DFT results

r²SCAN run on BaSe in Fm-3m, keeping the BaS lattice (remark: without LO-TO splitting) finished: highest-frequency Γ mode without LO–TO splitting = 132 cm^-1; vs experiment: unstrained BaSe (Fm-3m): highest zone-centre phonon = 100 cm⁻¹ (infrared reflection TO mode)
GGA-PBE run on ordered Sc0.75In0.25N in P4/mmm (remark: without LO-TO splitting) finished: highest-frequency Γ mode without LO–TO splitting = 599 cm^-1